Computed values

We ran HSE06 hybrid DFT on MnPd2PtNi4 (space group P4/mmm) and found that its calculated band gap is 0.00 eV.
When PdTe (space group Fm-3m) (+1.5% biaxial strain in the (001) plane, other dimensions held) is calculated with r2SCAN+rVV10, the calculated band gap is 0.00 eV. As measured, unstrained PdTe (NiAs type, P63/mmc) has a band gap of 0 eV (a metal, no gap).
We ran rev-vdW-DF2 on TaV2S4Se2 (space group P3m1) and found that its calculated band gap is 0.00 eV.
We ran MS-B86bl on Mg2Pd5P2 (space group P4/mmm) and found that its calculated band gap is 0.00 eV.
When hexagonal chromium disilicide is calculated with HSE06 hybrid DFT, the calculated band gap is 1.23 eV. When it is measured, the band gap is 0.35 eV.
When CsCuSe (space group P6_3/mmc) is calculated with HSE06 hybrid DFT, the calculated band gap is 1.40 eV.
We ran HSE06 hybrid DFT on YWN3 (space group R3c) and found that its calculated band gap is 2.54 eV.
When NbPdTe4 (space group Cm) is calculated with optB88-vdW, the calculated band gap is 0.00 eV.
We ran r2SCAN meta-GGA on Cu2ZnIn2Se5 (space group Cm) and found that its calculated band gap is 0.00 eV.
We ran MN15-L on HfSn2S6 (space group P-31m) and found that its calculated band gap is 1.32 eV.
When CH3N3O2S (space group P-1) is calculated with DD-r2SCANH, the calculated band gap is 8.18 eV.
When NaCuCdS2 (space group P3m1) (3 GPa) is calculated with r2SCAN meta-GGA, the calculated band gap is 0.60 eV.